ordered Al1.5Ga0.5NP in P3m1, trigonal was studied in PBE (remark: doubtful: it includes the strain energy of another functional's geometry), where its enthalpy of formation equals -0.53 eV per atom.
TaTiSi4 in C2, monoclinic was studied in r²SCAN, where its unit-cell edge length a equals 3.534 Å, its unit-cell parameter b equals 13.74 Å and its unit cell dimension c equals 3.574 Å.
The (001) facet of Fe in Fm-3m, cubic (9.1 Å slab) was studied in PBEsol (remark: doubtful), where its magnetic moment equals 1.57 μB per atom.
Within r²SCAN, a neutral missing Al atom (v_{Al}) (site 2 of 2) in Al2InScO6 in R3, rhombohedral (40-atom supercell, referenced to the pure elements) is found to have an energy of formation of 12.99 eV.
Within rev-vdW-DF2, a two-dimensional crystal of PbBrI in R3m, rhombohedral (2-layer-thick film) is found to have a calculated E_gap of 2.48 eV.
Within PBE, ordered In0.5Ga0.5P0.25Sb0.375As0.375 in C2, monoclinic is found to have an enthalpy of formation of -0.19 eV per atom.
Within PBE, ordered Ta0.5Nb0.5Ga3 in C2/m, monoclinic is found to have a DOS near EF (about ±0.2 eV) of 0.179 states/eV per atom, a Hill shear modulus of 84.28 GPa and a VRH-averaged elastic modulus E of 207.2 GPa.
The (101) facet of Pb2Rh in I4/mcm, tetragonal (4.4 Å slab) was studied in PBEsol, where its DOS near EF (about ±0.2 eV) equals 0.811 states/eV per atom.
The (010) surface of TiNbSi4 in Amm2 (7.0 Å film) was studied in PBEsol, where its mean NN distance equals 2.465 Å, its z_max − z_min of the slab's atomic positions equals 5.738 Å and its minimum interatomic distance equals 2.368 Å.
Within PBE+D3, the (100) surface of Hg5STe4 in Imm2 (6.8 Å film) is found to have a calculated E_gap of 1.19 eV.
Within r²SCAN, the (11-20) facet of ordered In0.5Ga0.5P in P3m1, trigonal (6.0 Å slab) is found to have a mean NN distance of 2.381 Å, a z_max − z_min of the slab's atomic positions of 4.537 Å and a minimum interatomic distance of 2.298 Å.
Within PBE, the (010) facet of BaN2 in C2/c, monoclinic (8.7 Å slab) is found to have a DOS near EF (about ±0.2 eV) of 0.509 states/eV per atom.
WSiO4 in I41md was studied in PBEsol, where its unit-cell edge length a equals 6.117 Å, its unit cell dimension c equals 6.025 Å, its calculated density equals 8.131 g/cm^3, its mean NN distance equals 1.792 Å and its minimum interatomic distance equals 1.752 Å.
Within SevenNet-0 (machine-learned potential), the (11-20) facet of Zn2SrSb2 in P-3m1, trigonal (9.0 Å slab) is found to have a γ_surf of 0.39 J/m².
In the lab, TaNO (P21/c) shows a smallest direct gap of 2.67 eV (powder, optical). Within vdW-DF-C09, beta-TaNO in P21/c is found to have a calculated minimum direct band gap of 2.070 eV.
The neutral H interstitial (H_{i}) in Ti in Fm-3m, cubic (supercell of 27 atoms) was studied in PBEsol, where its DOS near EF (about ±0.4 eV) equals 1.571 states/eV per atom.